Calculated properties

## delafossite silver indium oxide [R-3m, No. 166], ε_biax = -1.6% in the (11-20) plane
PBEsol+D3(BJ) results
atomic volume: 14 Å^3/atom
observed: unstrained AgInO2 (R-3m): volume = 14.63 Å³/atom (diffraction)

## TiMo7 intermetallic [P4/mmm, No. 123]
DFT (r2SCAN) results
atomic volume: 16 Å^3/atom